Simulation summary

Ag₂CuSn (space group Pmn2₁), under biaxial strain of -1.5% in the (001) plane by PBE+D3 → density of states N(E) averaged over approximately EF ± 0.2 eV 0.266 states/eV per atom
hcp magnesium metal (space group P6₃/mmc), under biaxial strain of +2% in the (0001) plane by RPBE → density of states N(E) averaged over approximately EF ± 0.2 eV 0.414 states/eV per atom, ⟨vF⟩ 9.937 10⁵ m/s
trinickel silicide (space group Pm-3m), in the Ni₃Ge lattice by DFT (PBE) (remark: doubtful) → density of states N(E) averaged over approximately EF ± 0.2 eV 0.512 states/eV per atom
V4P2O (space group P-6m2), at 10 GPa by DFT-LDA → density of states N(E) averaged over approximately EF ± 0.2 eV 1.094 states/eV per atom
LiPbSi (space group P6₃/mmc) by DFT-LDA (remark: doubtful) → density of states N(E) averaged over approximately EF ± 0.2 eV 0.369 states/eV per atom
MoVN2 (space group P-6m2) by DFT (PBE) → density of states N(E) averaged over approximately EF ± 0.2 eV 0.418 states/eV per atom, ⟨vF⟩ 3.576 10⁵ m/s
epsilon-Hf₃N₂, uniaxially strained by +2% along [0001] by PW91 → density of states N(E) averaged over approximately EF ± 0.2 eV 0.332 states/eV per atom
B2 nickel monoaluminide by DFT (PBE) → density of states N(E) averaged over approximately EF ± 0.2 eV 0.427 states/eV per atom, ⟨vF⟩ 7.217 10⁵ m/s, G_VRH 70.98 GPa, VRH Young's modulus 185.6 GPa, c11 204.7 GPa, c12 138.6 GPa [experiment: shear modulus = 76 GPa, Young's modulus = 188 GPa (polycrystal, 298 K), C11 = 212 GPa (B2, single crystal, 298 K), C12 = 143 GPa (B2, single crystal, 298 K)]
Sr₂TiIrO₆ (space group P4/mmm) by DFT-LDA → density of states N(E) averaged over approximately EF ± 0.2 eV 0.371 states/eV per atom, G_VRH 104.2 GPa, VRH Young's modulus 268.9 GPa, c11 341.4 GPa, c12 168.0 GPa, c13 129.6 GPa
PdFe (space group Pm-3m) by DFT (PBE) (remark: not the ground state) → density of states N(E) averaged over approximately EF ± 0.2 eV 1.428 states/eV per atom, ⟨vF⟩ 2.839 10⁵ m/s, spin polarisation in the vicinity of the Fermi level -83.38 %, max. atomic spin moment ms 3.100 μB [experiment: PdFe (CuAuI type, P4/mmm): ordered moment = 2.85 μB (for Fe)]
NaSrTa₂O₆ (space group Cmmm), under biaxial strain of +1% in the (001) plane by DFT (PBEsol) → density of states N(E) averaged over approximately EF ± 0.2 eV 0.165 states/eV per atom, E(ε) − E(0) 2.276 meV per atom, average of the two in-plane principal stresses (tension taken as positive) 2.579 GPa
Ag₃In₃AuSb (space group Pmm2) by DFT (PBE) → density of states N(E) averaged over approximately EF ± 0.2 eV 0.341 states/eV per atom
KSe₄Cl (space group F-43m), pressurized to 4.5 GPa by PBE+D3(BJ) → density of states N(E) averaged over approximately EF ± 0.2 eV 0.978 states/eV per atom
Ag₃Ga₃S₂Se₄, two-dimensional (2D) nanosheet, in the In₃Ga₃S₂Se₄ lattice by DFT (PBE) → density of states N(E) averaged over approximately EF ± 0.2 eV 0.230 states/eV per atom
NiSnSb2 (space group R3m) by r2SCAN meta-GGA → density of states N(E) averaged over approximately EF ± 0.2 eV 0.602 states/eV per atom, ⟨vF⟩ 5.894 10⁵ m/s
CuPF₄ (space group Cmmm), pressurized to 12 GPa by DFT (PBEsol) → density of states N(E) averaged over approximately EF ± 0.2 eV 0.427 states/eV per atom, spin polarisation in the vicinity of the Fermi level -66.81 %, max. atomic spin moment ms 0.206 μB
HfPd5 (space group F-43m) by DFT (PBEsol) → density of states N(E) averaged over approximately EF ± 0.2 eV 0.671 states/eV per atom
L12 TaCo₃ (space group Pm-3m) by DFT (PBE) → density of states N(E) averaged over approximately EF ± 0.2 eV 0.960 states/eV per atom, ⟨vF⟩ 2.545 10⁵ m/s, G_VRH 137.1 GPa, VRH Young's modulus 348.2 GPa, c11 379.5 GPa, c12 188.8 GPa
PdNiIn₃ (space group P3m1), uniaxially strained by +1.5% along [11-20] by WC → density of states N(E) averaged over approximately EF ± 0.2 eV 0.312 states/eV per atom
NbCu₂ (space group P6₄22), pressurized to 1.5 GPa by DFT (PBE) → density of states N(E) averaged over approximately EF ± 0.2 eV 0.669 states/eV per atom
FeF2 (space group P42/mnm) by LDA (VWN) → density of states N(E) averaged over approximately EF ± 0.2 eV 0.594 states/eV per atom, spin polarisation in the vicinity of the Fermi level -100 %, max. atomic spin moment ms 3.548 μB [experiment: ordered moment = 4.05 μB (rutile, powder, for Fe, neutron diffraction)]
PbSn (space group I-4m2) by DFT (PBE) → density of states N(E) averaged over approximately EF ± 0.2 eV 0.574 states/eV per atom, ⟨vF⟩ 11.65 10⁵ m/s
CrC₂ (space group P6/mmm), in the CrB₂ lattice by RPBE → density of states N(E) averaged over approximately EF ± 0.2 eV 0.581 states/eV per atom, ⟨vF⟩ 4.494 10⁵ m/s, spin polarisation in the vicinity of the Fermi level 30.70 %, max. atomic spin moment ms 2.085 μB
ordered Ge₀.₂Sn₀.₈C (space group R3m) by DFT (PBEsol) → density of states N(E) averaged over approximately EF ± 0.2 eV 0.165 states/eV per atom